How well do first-principles methods describe half-Heusler ScAuSn?

Mean speed of sound
- calculated, r²SCAN: 2.68 km/s
- measured: 2.906 km/s (polycrystal)

Volume
- calculated, GGA-PBEsol: 22.05 Å³/atom
- calculated, HSE: 22.46 Å³/atom
- calculated, CHGNet 0.3.0 (machine-learned potential): 23.13 Å³/atom
- calculated, MACE-MPA-0+D3(BJ) (machine-learned potential): 22.31 Å³/atom
- calculated, OFR2: 22.1 Å³/atom
- calculated, GGA-PBE: 23.02 Å³/atom
- calculated, MACE-MPA-0 (machine-learned potential): 23.23 Å³/atom
- calculated, r²SCAN: 22.51 Å³/atom
- calculated, DFT-LDA: 21.41 Å³/atom
- calculated, CHGNet 0.3.0+D3(BJ) (machine-learned potential): 22.03 Å³/atom
- calculated, optB88-vdW: 23.09 Å³/atom
- calculated, rSCAN: 22.55 Å³/atom
- calculated, r2SCAN+rVV10: 22.25 Å³/atom
- calculated, WC: 22.13 Å³/atom
- measured: 22.04 Å³/atom (diffraction)

Lattice thermal conductivity at 300 K
- calculated, PET-OMat-S (machine-learned potential): 7.953 W/(m K)
- calculated, r²SCAN: 10.67 W/(m K)
- calculated, PET-OMat-S+D3(BJ) (machine-learned potential): 10.1 W/(m K)
- calculated, GGA-PBEsol: 11.24 W/(m K)
- calculated, PET-OMAD-S (machine-learned potential): 9.304 W/(m K)
- measured: 11 W/(m K) (thermal conductivity, polycrystal, 295 K, less the electrons' part, flash diffusivity with Dulong-Petit heat capacity)

Lattice constant a
- calculated, GGA-PBEsol: 6.419 Å
- calculated, GGA-PBE: 6.512 Å
- calculated, r²SCAN: 6.464 Å
- calculated, HSE: 6.461 Å
- measured: 6.419 Å (MgAgAs type)
- measured: 6.422 Å (MgAgAs type, X-ray powder diffraction)